First-principles data

With GGA-PBE, we obtain for SrAl2ZrO6 (space group P4/mmm) an elastic stiffness c13 of 106.4 GPa, an elastic stiffness c33 of 345.9 GPa, an elastic stiffness c44 of 142.1 GPa, a Voigt-Reuss-Hill Poisson ratio ν_VRH of 0.221, a longitudinal acoustic velocity (polycrystalline average) of 8.324 km s⁻¹ and a S-wave velocity of the polycrystalline material of 4.984 km s⁻¹.
With GFN1-xTB (tight binding), we obtain for a sheet of Mo3S5Te (+0.5% biaxial strain in its plane) a harmonic mean of the directional hole effective masses of 1.454 m_0, a total energy per atom referenced to zero strain of 0.465 meV/atom and an average in-plane stress (tensile positive) of 0.476 N/m.
Calculations on Ti8O13 (space group R-3) with AM05 (remark: doubtful: it includes the strain energy of another functional's geometry) yield a heat of formation of -2.94 eV atom⁻¹.
With r2SCAN meta-GGA, we obtain for In2GaTe2Se (space group Immm) a heat of formation of -0.37 eV atom⁻¹.
Calculations on Ca2ZrTiO6 (space group P4/mmm) with r2SCAN meta-GGA (remark: doubtful) yield an electron effective mass m* of 0.72 m_0.
Calculations on β-zirconium chloronitride (pressurized to 3 GPa) with PBE+D3(BJ) yield a calculated energy gap of 1.72 eV. When ZrNCl (R-3m) at ambient pressure is measured, the band gap is 3.0 eV.
Calculations on BaSrMg4Sb4 (space group P-3m1) with PET-MAD-S 1.6 (machine-learned potential) yield a heat of formation of -0.96 eV atom⁻¹.
With GGA-PBEsol, we obtain for PbCdSSe (space group R3m) a harmonic mean of the directional hole effective masses of 0.423 m_0.
Calculations on silver gallate (space group P3m1) with GGA-PBEsol yield a calculated energy gap of 0.00 eV. In experiments on AgGaO2 (α, delafossite, R-3m), the band gap is 2.38 eV.
With DFT-LDA, we obtain for gamma′-NbCo3 (pressurized to 7.5 GPa) a density of states within about 0.2 eV of the Fermi energy of 0.958 states/eV per atom and a mean Fermi speed of 2.749 10⁵ m/s.
With HSE06@PBE, we obtain for ZrGeSi2O8 (space group C2/m) (at 6 GPa) a calculated energy gap of 5.22 eV.
With CHGNet 0.3.0 (machine-learned potential), we obtain for YBaCuCrO5 (space group P4mm) a volume of 13.2 A^3/atom.
Calculations on gallium mononitride (uniaxially strained by +2.4% along [1-100], zero transverse strain) with GGA-PBEsol yield a calculated energy gap of 1.71 eV. Experiment gives unstrained GaN (P63mc) a band gap of 3.39 eV (300 K).
With PET-OMat-S (machine-learned potential), we obtain for Ti2AlC MAX phase (pressurized to 9 GPa) (remark: without LO-TO splitting) a maximum zone-center phonon frequency (no LO-TO splitting) of 688 1/cm.
Calculations on Cu3In4 (space group I4/mmm) ((100) in-plane biaxial strain of +1.5%) with r2SCAN meta-GGA yield a unit-cell edge length c of 28.05 Å, a ρ_calc of 7.903 g cm⁻³, a mean nearest-neighbour distance of 2.747 Å, a shortest bond length from In to its first coordination sphere of 2.782 Å, a distance from In to its farthest first-shell neighbor of 3.649 Å and a lattice strain perpendicular to the (100) planes of -1.385 %.
Calculations on Cu2SnS3 (space group Cc) (-2% biaxial strain in the (001) plane) with r2SCANh yield a calculated Eg^dir of 0.495 eV.